Computed values

MgMn6Ga3As3 in P-6m2, hexagonal by LAK => net magnetic moment μ 1.16 Bohr magnetons per atom
2H-lanthanum dibromide by DFT (LDA) => volume per atom 31.3 Å³/atom [observed: volume 33.71 Å³/atom (diffraction)]
Sc2O3 in P-3m1, (0001) surface, 16.7 Å film by RPBE => EA 2.89 eV
In2NAs in R3m, Sn substituting for In (3-fold site), 1 in 14 by DFT-PBEsol => energy of substitution 0.49 eV
titanium orthosilicate (TiSiO4) in Cmmm, orthorhombic, (100) slab, 9.4 Å thick film by PBEsol+U => IP 7.56 eV
TiSnTe4 in P3m1, trigonal, substitutional vanadium impurity at the Ti site, sublattice concentration 1/4 by PBE+D3(BJ) => D(E) averaged from about 0.4 eV below to about 0.4 eV above E_F 0.627 states/eV per atom, spin polarisation of the electronic states near the Fermi level 18.34 %, net spin magnetic moment per cell 1.979 Bohr magnetons, largest local spin magnetic moment μ_spin 1.716 Bohr magnetons
Ga5AlN6 in P31m, trigonal, substitutional C impurity at the N site (site 1 of 3), C doping level: 5.56% by DFT-PBEsol (remark: doubtful: the moment doesn't fit the electron count, so bands are partly filled on this k-mesh) => net spin magnetic moment per cell 0.850 Bohr magnetons, largest local spin magnetic moment μ_spin 0.169 Bohr magnetons
ZrSiS in P4/nmm, (100) surface, 8.9 Å film by DFT-r2SCAN => specific surface energy 1.77 J/m2
MgSnO2 in P21/m, monoclinic, (010) slab, 7.1 Å thick film by MACE-MPA-0 (machine-learned potential) => specific surface energy 0.64 J/m2
Cd5HgTe6 in P3m1, trigonal by DFT (LDA) => calculated maximum gap around the Fermi energy 0.231 eV, calculated highest occupied to lowest unoccupied eigenvalue gap 0.231 eV
Bi2O2Se in I4/mmm, (101) surface, 7.4 Å film by DFT (LDA) => IP 5.05 eV [observed: Bi2O2Se (I4/mmm): ionisation energy 5.1 eV (n-type, valence band level)]
Ti4PdPt3Si4 in P-43m, cubic by DFT-r2SCAN => volume per atom 16.8 Å³/atom
AlB2-type yttrium diboride, (11-20) slab, 9.8 Å thick film by DFT-PBE => D(E) averaged from about 0.2 eV below to about 0.2 eV above E_F 0.485 states/eV per atom
dibarium nitride (Ba2N) in R-3m, rhombohedral, (11-20) slab, 8.1 Å thick film by DFT-PBE => electron work function 1.92 eV
Pt3Se4Te2 in P3m1, trigonal, two-dimensional crystal, 2 layers thick by DFT (LDA) (remark: doubtful) => electron work function 5.11 eV
2H-molybdenum disulfide in P63/mmc, hexagonal, substitutional Nb impurity at the Mo site, biaxial ε_∥ = +1.5% on (0001), doping level 1/8 by DFT-r2SCAN (remark: doubtful: it includes the strain energy of another functional's geometry) => energy of substitution -0.42 eV
LaRu2Al2B in P4/mmm, Cu substituting for Ru, 1 in 8 by DFT-PBEsol (remark: doubtful: it includes the strain energy of another functional's geometry) => energy of substitution 1.61 eV
GaAl2P2As in Imm2, orthorhombic, (100) slab, 11.7 Å thick film by DFT-r2SCAN => EA 4.31 eV
NaCdSb in Pnma, (010) surface, 11.8 Å film by DFT (LDA) => calculated bandgap 0.19 eV
TaWN2 in P-6m2, (11-20) surface, 8.7 Å film by DFT (LDA) (remark: doubtful: it includes the strain energy of another functional's geometry) => specific surface energy 2.79 J/m2
ScInN2 in P4/mmm, tetragonal, (110) slab, 11.3 Å thick film by DFT-PBE => IP 3.69 eV
YCN in C2/m, monoclinic, (010) slab, 5.6 Å thick film by DFT-r2SCAN => calculated minimum direct band gap 0.445 eV
CsRb3IrCuC4 in P3m1, trigonal, (11-20) slab, 10.9 Å thick film by DFT-PBEsol => mean NN distance 2.082 Å, vertical distance between the film's topmost and bottommost nuclei 8.853 Å, shortest interatomic distance 1.281 Å
CdZnTe2 in P3m1, (11-20) surface, 4.5 Å film by PBE+D3 => calculated bandgap 2.61 eV
In3Ga2P3As2 in R3m, rhombohedral, (11-20) slab, 6.1 Å thick film by PET-OMat-S (machine-learned potential) => specific surface energy 0.56 J/m2
BaS in P63/mmc, (11-20) surface, 4.4 Å film by DFT-PBE => IP 4.62 eV [observed: BaS (cubic, Fm-3m): ionisation energy 4.9 eV (298 K, photoelectric threshold)]
titanium monoselenide (TiSe) in P63/mmc, hexagonal by DFT-PBEsol => a-axis lattice constant 3.358 Å, lattice constant c 6.754 Å [observed: a = 3.56, c = 6.22 Å (NiAs type (B8))]
Sc2Ge2Te5 in P-3m1, trigonal, substitutional P impurity at the Te site (next to 6 Ge), sublattice concentration 1/20 by rev-vdW-DF2 => a-axis lattice constant 4.124 Å, mean distance between the dopant and its 6 nearest neighbours 2.684 Å, lattice volume change on a per-atom basis -2.517 %
GST124 (GeSb2Te4) in R3m, rhombohedral, two-dimensional crystal, 1 ML by DFT (LDA) => cleaving energy 0.42 J/m2
InAlS3 in R32, Ge substituting for Al, 1 in 6 by RPBE => calculated highest occupied to lowest unoccupied eigenvalue gap 0.000 eV
cubic perovskite BaNbO3 by DFT-PBE => calculated bandgap 0.00 eV
t-hafnium oxide, (100) slab, 14.4 Å thick film by vdW-DF-cx (remark: doubtful: it includes the strain energy of another functional's geometry) => specific surface energy 1.51 J/m2